Computed values

crystal; symmetry; lab value; method; result
InI; Cmcm; a = 4.763, b = 12.781, c = 4.909 Å (diffraction, on the paper's own axes); PBEsol; "unit-cell parameter a 4.740 Å; lattice parameter b 12.458 Å; lattice parameter c 4.689 Å"
La2S3; Pnma; a = 7.66, b = 4.22, c = 15.95 Å (diffraction, on the paper's own axes); MS2; "unit-cell parameter a 7.578 Å; lattice parameter b 4.144 Å; lattice parameter c 15.829 Å"
YGa2; P6/mmm; a = 4.197, c = 4.094 Å (polycrystal, powder X-ray diffraction); r2SCAN+D3; "unit-cell parameter a 4.159 Å; lattice parameter c 4.100 Å"
LiBH4; Pnma, no. 62; -; AM05; "unit-cell parameter a 7.573 Å; lattice parameter b 4.360 Å; lattice parameter c 6.471 Å"
Na2O2; P-62m; a = 6.22, c = 4.47 Å; r2SCAN; "unit-cell parameter a 6.156 Å; lattice parameter c 4.435 Å"
ZnSeO3; Pbca, no. 61; a = 6.225, b = 11.976, c = 7.188 Å (diffraction, on the paper's own axes); vdW-DF3-opt2; "unit-cell parameter a 6.224 Å; lattice parameter b 12.060 Å; lattice parameter c 7.134 Å"
Ba2TiO4; P21/c; -; HSE06+D3; "unit-cell parameter a 6.069 Å; lattice parameter b 7.587 Å; lattice parameter c 11.711 Å; beta 117.44 deg"
PrScO3; Pnma; a = 5.78, b = 8.025, c = 5.608 Å (diffraction, on the paper's own axes); vdW-DF-cx; "unit-cell parameter a 5.791 Å; lattice parameter b 8.014 Å; lattice parameter c 5.593 Å"